## hexagonal MoIr (P-6m2)
r2SCAN meta-GGA results
mean atomic volume: 14.8 Å3/atom
experiment: MoIr (Pmma): volume = 14.64 Å³/atom (diffraction)

## AgSi2 (I4/mcm)
r2SCAN meta-GGA results
mean atomic volume: 17.1 Å3/atom

## orthorhombic AlGaPAs (Pmc21), at 1 GPa
PBE+D3 results
mean atomic volume: 21.7 Å3/atom

## monoclinic GeSi5 (Cm), -1.2% biaxial strain in the (001) plane
DFT (PBEsol) results
mean atomic volume: 21.6 Å3/atom

## TaNbP2 (Pc)
SevenNet-0 (machine-learned potential) results
mean atomic volume: 16.0 Å3/atom

## cubic KLaNbTiO6 (F-43m)
PET-OMAD-S (machine-learned potential) results
mean atomic volume: 12.4 Å3/atom

## hexagonal CaGa2 (P6/mmm), started as P-3m1
DFT-LDA results
mean atomic volume: 20.5 Å3/atom

## orthorhombic Pd3Cu (Pmmm)
EAM (force field) results
mean atomic volume: 14.1 Å3/atom

## body-centered cubic Ag
DFT (PBE) results
mean atomic volume: 18.0 Å3/atom
experiment: Ag (Fm-3m): volume = 17.06 Å³/atom (diffraction)

## 4H-Cu (P63/mmc)
MACE-MPA-0 (machine-learned potential) results
mean atomic volume: 12.0 Å3/atom
experiment: Cu (Fm-3m): volume = 11.50 Å³/atom (diffraction)

## hexagonal BaZrNi10 (P6/mmm), +1% biaxial strain in the (0001) plane
DFT (PBE) results
mean atomic volume: 14.1 Å3/atom

## hexagonal Y2CoMnO6 (P-6m2)
DFT (PBE) results
mean atomic volume: 12.5 Å3/atom

## orthorhombic MgCd3S2Se2 (Amm2)
SevenNet-0 (machine-learned potential) results
mean atomic volume: 27.3 Å3/atom

## rhombohedral LiAgCl2 (R-3m)
SevenNet-0 (machine-learned potential) results
mean atomic volume: 23.5 Å3/atom

## tetragonal La2BiAlO6 (P4/mmm)
DFT (PBEsol) results
mean atomic volume: 13.9 Å3/atom

## δ-AuSn, +1% uniaxial strain along [1-100]
PET-OMAD-S (machine-learned potential) results
mean atomic volume: 22.5 Å3/atom
experiment: unstrained AuSn (P63/mmc): volume = 22.35 Å³/atom (diffraction)